Compound  Space group  Case  expt.  Theory  Remark  Result
Zr6PtPd intermetallic  Pm-3  -  -  DFT-LDA  doubtful: it includes the strain energy of another functional's geometry  ΔHf -0.45 eV atom⁻¹
NbNi3 intermetallic  P63/mmc  -  NbNi3 (Pmmn): formation enthalpy -130 kJ/mol (give or take 0.049, by calorimetry)  DFT-LDA  doubtful: it includes the strain energy of another functional's geometry  ΔHf -0.33 eV atom⁻¹
BaCaSeTe  P21/m  -  -  PET-OMAD-S (machine-learned potential)  -  volume 33.0 Å^3/atom
copper nickel oxide (CuNiO2)  Pmmm  (1,1) superlattice  -  GGA-PBEsol  -  DOS near EF (about ±0.4 eV) 0.524 states/eV per atom; Voigt–Reuss–Hill shear modulus 37.28 GPa; Young's modulus E in the Hill approximation 104.7 GPa; Poisson's ratio from the Hill-averaged bulk and shear moduli 0.404; polycrystalline longitudinal sound velocity 6.061 km s⁻¹; shear sound speed (polycrystalline) 2.432 km s⁻¹
CaPd2GeSi  P4/nmm  -  -  r2SCAN meta-GGA  -  D_calc 6.489 g/cm³; mean nearest-neighbour distance 2.591 angstrom; a 4.206 angstrom; c lattice constant 10.23 angstrom; mean interatomic distance between palladium and its 4 nearest neighbouring atoms 2.486 angstrom
Ba3PtAu8  R-3m  -  -  r2SCAN meta-GGA  -  ΔHf -0.57 eV atom⁻¹
Zr6Ge2N  P-31m  -  -  r2SCAN meta-GGA  -  DOS near EF (about ±0.4 eV) 0.761 states/eV per atom
Hf2OsAl3 intermetallic  P63/mmc  -  -  HISS  -  calculated E_gap 0.00 eV
sodium strontium antimonide (NaSrSb)  F-43m  -  -  r2SCAN meta-GGA  -  ΔHf -0.98 eV atom⁻¹
V10PtRh intermetallic  Pmmm  (1,1) superlattice  -  GGA-PBEsol  -  ΔHf -0.27 eV atom⁻¹
SrH2S2  -  2D sheet  -  DFT-LDA  -  ionization potential (IP) 5.31 eV
MnCo2 intermetallic  Fmmm  -  -  DFT-LDA  doubtful: it includes the strain energy of another functional's geometry  ΔHf 0.20 eV atom⁻¹